Simulation summary

When C15 LaRu2 is calculated with r²SCAN0, the lattice constant a is 7.735 Å. Experiment gives LaRu2 (Fd-3m) a = 7.702 Å (cubic Laves phase, MgCu2 type).

We ran MS2 on orthorhombic AgTe (space group Pnma, #62) and found that its volume is 24.8 Å³/atom. Measurements on it find a volume of 25.74 Å³/atom (diffraction).

We ran RPBE on rock-salt BaS and found that its calculated least direct gap is 2.56 eV. In the lab, BaS (Fm-3m) shows a smallest direct gap of 3.94 eV (NaCl structure, 2 K, at X).

When Sr2Co2O5 (space group Ima2) is calculated with r²SCAN+U, the volume is 13.2 Å³/atom. As measured, Sr2Co2O5 (Ima2) has a volume of 13.36 Å³/atom (diffraction).

We ran vdW-DF-cx on rhombohedral PtTe (space group R-3m, #166) and found that its longitudinal speed of sound is 3.08 km/s, its transverse speed of sound is 1.57 km/s and its Debye temperature is 180 K.

We ran OFR2 on C14 CaMg2 and found that its lattice constant a is 6.183 Å and its lattice constant c is 9.941 Å. As measured, CaMg2 (P63/mmc) has a = 6.239, c = 10.146 Å (hexagonal).

When diamond-cubic Ge (space group Fd-3m) is calculated with rev-vdW-DF2, the bulk modulus is 61 GPa. Measurements on it find a bulk modulus of 75 GPa (4-coordinated).

We ran PBE0 on scheelite-type SrMoO4 (on the r2SCAN structure) and found that its calculated band gap is 6.02 eV.